DFT results

## hcp nickel in P6_3/mmc, -0.8% isotropic strain within the (11-20) plane
PBE results
D(E) averaged from about 0.2 eV below to about 0.2 eV above EF: 1.948 states/eV per atom
mean Fermi velocity ⟨vF⟩: 2.178 10⁵ m/s
spin polarisation of the electronic states near the Fermi level: -83.09 %
maximum local spin moment: 0.686 μB
observed: unstrained Ni (Fm-3m): ordered moment 0.6 μB (for Ni, reduced to saturation at 0 K)

## potassium cobalt palladium fluoride (K2CoPdF6) in P4/mmm, lattice parameters set to K2CoNiF6 values
WC results
maximum local spin moment: 2.483 μB

## aluminum arsenide, shear strain of +3% between the [001] and [110] directions
HSE06@PBE results
calculated direct gap Eg,dir: 2.392 eV
observed: unstrained AlAs (zincblende, F-43m): smallest direct gap 3.03 eV (300 K, excitonic gap, high impurity content, photoluminescence)

## Co-In-Al compound Co2In2Al in Cmce
PBE results
total magnetic moment per atom: 0.26 μ_B/atom

## NbCo2Al in P4/mmm
AM05 results
lowest zone-center optical phonon frequency (negative if imaginary): 170.6 cm^-1

## KLaHf2O6 in Fm-3m, at 6 GPa
r2SCAN+D3(BJ) results
calculated electronic band gap: 3.36 eV

## L12 Pt3Mn, antiferromagnetic order between adjacent (001) planes
PBEsol results
volume per atom: 14.5 Å³ per atom
observed: Pt3Mn (Pm-3m): volume 14.80 Å³/atom (diffraction)

## Ga2B3N4P in Imm2, lattice parameters set to Al2B3N4P values
PBE results
calculated electronic band gap: 1.01 eV

## lanthanum manganese iodide (La2Mn2I) in P-6m2, shear strain of +3% between the [1-100] and [0001] directions
LDA results
remark: doubtful: the cells may differ in a second way, such as a distortion that only some of them made, so their differences needn't come from the stated change
D(E) averaged from about 0.2 eV below to about 0.2 eV above EF: 0.644 states/eV per atom
E(ε) − E(0): -16.19 meV per atom
τ_shear: 1.015 GPa

## ordered In0.25Ga0.75Se in P3m1, (0001)-plane biaxial strain: +2%, cell clamped out of plane
PBE+D3(BJ) results
remark: doubtful: the gap is so narrow that the bands may be inverted
electron effective mass: 0.06 mₑ

## indium gallium phosphide (InGa2P3) in P3m1, (11-20)-plane biaxial strain: -3.6%, cell clamped out of plane
GFN1-xTB (tight binding) results
lowest zone-center optical phonon frequency (negative if imaginary): 39.74 cm^-1

## ordered SrHf0.5Ti0.5O3 in Amm2
PBE results
remark: doubtful: it includes the strain energy of another functional's geometry
formation energy from the elements: -3.28 eV atom⁻¹